Calculated properties

crystal	symmetry	case	method	remark	result	expt.
tetragonal Co3PdNi2	P4/mmm	(101)-oriented surface, d_slab = 4.9 Å	DFT (PBEsol)	-	density of states within about 0.2 eV of the Fermi energy 1.264 states/eV per atom; spin polarisation of the electronic states near the Fermi level -74.62 %; maximum spin magnetic moment on a single atom 1.913 Bohr magnetons	-
Pt5In	-	(010) surface slab, ~12 Å thick, outermost Pt replaced by Ni	HISS	-	density of states within about 0.2 eV of the Fermi energy 0.292 states/eV per atom; spin polarisation of the electronic states near the Fermi level 12.10 %; maximum spin magnetic moment on a single atom 0.945 Bohr magnetons	-
PdAuSb2	-	(10-10) film, about 15 Å thick, with Bi for the outermost Sb	DFT (PBEsol)	-	density of states within about 0.2 eV of the Fermi energy 0.454 states/eV per atom	-
hcp Co	P63/mmc	-	r2SCAN meta-GGA	-	density of states within about 0.2 eV of the Fermi energy 0.776 states/eV per atom; spin polarisation of the electronic states near the Fermi level -68.14 %; maximum spin magnetic moment on a single atom 1.854 Bohr magnetons; element-resolved orbital moment for the most magnetic element 0.083 Bohr magnetons	ordered moment = 1.71 μB (powder, for Co)
orthorhombic ordered CdS0.2Se0.8	Immm	(100)-oriented surface, d_slab = 7.9 Å	DFT-LDA	-	density of states within about 0.2 eV of the Fermi energy 0.068 states/eV per atom	-
HfZr2TiTe8	P2/m	sheet, 1 layer	MVS	doubtful	density of states within about 0.2 eV of the Fermi energy 0.235 states/eV per atom	-
cubic TiTaMnIr	F-43m	(110)-oriented surface, d_slab = 4.3 Å	r2SCAN meta-GGA	doubtful	density of states within about 0.2 eV of the Fermi energy 0.882 states/eV per atom; spin polarisation of the electronic states near the Fermi level -21.38 %; maximum spin magnetic moment on a single atom 2.547 Bohr magnetons	-
rhombohedral Ge3Te4	R-3m	nanosheet, 2-layer-thick film	HSE06 hybrid DFT	doubtful	density of states within about 0.2 eV of the Fermi energy 0.497 states/eV per atom	-
tetragonal VTe4	P4/nbm	nanosheet, 2-layer-thick film	TM	-	density of states within about 0.2 eV of the Fermi energy 0.163 states/eV per atom; spin polarisation of the electronic states near the Fermi level 26.41 %; maximum spin magnetic moment on a single atom 1.405 Bohr magnetons	-
rhombohedral Au3Cu	R-3m	(10-10)-oriented surface, d_slab = 8.2 Å	HSEsol	-	density of states within about 0.2 eV of the Fermi energy 0.256 states/eV per atom	-
orthorhombic Cu5Ge	Cmmm	-	r2SCAN meta-GGA	-	density of states within about 0.2 eV of the Fermi energy 0.293 states/eV per atom	-
GaSb	-	(100) film, about 14 Å thick, with Bi for the outermost Sb	vdW-DF3-opt1	-	density of states within about 0.2 eV of the Fermi energy 0.444 states/eV per atom	-
cubic SrLaCoH6	F-43m	-	r2SCAN meta-GGA	-	density of states within about 0.2 eV of the Fermi energy 0.061 states/eV per atom; spin polarisation of the electronic states near the Fermi level -36.27 %; maximum spin magnetic moment on a single atom 1.357 Bohr magnetons	-
tetragonal Hf3Mn2Ag	P4/mmm	-	WC	-	density of states within about 0.2 eV of the Fermi energy 0.817 states/eV per atom	-
orthorhombic Ti2Ta2Zn	Fmmm	(100)-oriented surface, d_slab = 5.2 Å	DFT (PBEsol)	-	density of states within about 0.2 eV of the Fermi energy 1.274 states/eV per atom	-
MoCS	Cmc21	(010) surface, 5.0 Å film	r2SCAN meta-GGA	-	density of states within about 0.2 eV of the Fermi energy 0.270 states/eV per atom	-